Calculated properties

crystal  space group  system  theory  remark  result  measured
SnInCu  No. 38  -  DFT-PBE  -  DOS within ~0.2 eV of EF 0.338 states/eV per atom; mean Fermi speed 11.06 10⁵ m/s  -
Ge8S3Se4Te  Pm  +4.5% shear strain between [001] and [010]  PBE0@PBE  -  theoretical band gap 1.7 eV  -
InYGeSiO7  No. 1  -  DFT-PBEsol  -  electron effective mass 0.39 m0  -
cubic CaTiO3  Pm-3m  at 6 GPa  LAK  doubtful  harmonic average of the effective mass of holes over crystal directions 1.154 m0  -
Ti2ScKO6  No. 121  at p = 12 GPa  DFT-PBE  -  theoretical direct gap Eg,dir 2.207 eV  -
GaCo3Zr2  No. 194  -  DFT-PBE  -  mean atomic volume 14 Å³/atom  -
SnSi5C6  No. 156  ε_biax = -4.5% in the (0001) plane  GFN1-xTB (tight binding)  -  harmonic average of the effective mass of holes over crystal directions 1.267 m0  -
nickel hexathiohypodiphosphate (NiPS3)  No. 12  under uniaxial strain of -1% in the [100] direction  DFT (LDA)  -  maximum site-projected spin moment 0.884 Bohr magnetons  unstrained NiPS3 (monoclinic layered honeycomb, C2/m): ordered moment = 1.05 μB (for Ni, quoted from earlier experiment)
ordered Sn0.625Ge0.375  No. 215  -  SevenNet-0 (machine-learned potential)  -  enthalpy of formation 0.0 eV/atom  -
TiTaRuCu  P4mm  -  PET-OMat-S (machine-learned potential)  -  bulk elastic modulus 189 GPa  -
MoCoAl10  R-3  -  EAM (force field)  doubtful: it relaxed to a cell whose proportions differ from the given one's by over 8%  GH 28.39 GPa; Young's modulus E in the Hill approximation 75.83 GPa; elastic constant C11 131.1 GPa; elastic constant C12 64.96 GPa; elastic constant C13 48.80 GPa; elastic constant C33 110.6 GPa  -
PtIrSi  F-43m  -  rSCAN  -  DOS within ~0.2 eV of EF 0.277 states/eV per atom; mean Fermi speed 11.06 10⁵ m/s  -
WSnS4  No. 187  -  PBE+D3(BJ)  -  min. optical phonon freq. at Γ (imag. as negative) 32.00 cm⁻¹  -
SnHfS4  No. 164  -  PBE+D3(BJ)  -  mean atomic volume 22 Å³/atom  -
Na2ClBr  R-3m  -  PBE+D3(BJ)  -  theoretical band gap 4.5 eV  -
TeMoN3F3  No. 8  -  DFT-PBE  doubtful  harmonic average of the effective mass of holes over crystal directions 0.228 m0  -
Ba2LiNaSb2  No. 189  -  PBE+D3(BJ)  -  harmonic average of the effective mass of holes over crystal directions 0.215 m0  -
NbSnS4  -  sheet, +1.5% uniaxial strain in its plane, at right angles to a shortest lattice vector  DFT (LDA)  -  E_vac − EF 5.9 eV  -
Al3As2P  P3m1  -  DFT-r2SCAN  -  theoretical band gap 1.7 eV  -
LaY  R3m  -1.5% biaxial strain in the (0001) plane, other dimensions held  DFT (LDA)  -  DOS within ~0.2 eV of EF 1.335 states/eV per atom; energy relative to the unstrained structure 4.154 meV atom⁻¹; average of the two in-plane principal stresses (tension taken as positive) -1.475 GPa  -
VLiI4  -  freestanding sheet  DFT (LDA)  not the ground state; doubtful  DOS within ~0.4 eV of EF 0.600 states/eV per atom  -
wurtzite MgTe  P63mc  +1.5% biaxial strain in the (0001) plane  rSCAN  -  theoretical direct gap Eg,dir 2.820 eV  unstrained MgTe (β, wurtzite, P63mc): band gap = 3.49 eV (direct)
α-bismuth iron oxide  -  +2.25% (0001) biaxial strain, out-of-plane dimension fixed  DFT-PBEsol  doubtful  electron effective mass 5.99 m0  -
ordered ZnSe0.4Te0.6  No. 119  -  DFT (LDA)  -  mean atomic volume 25 Å³/atom  -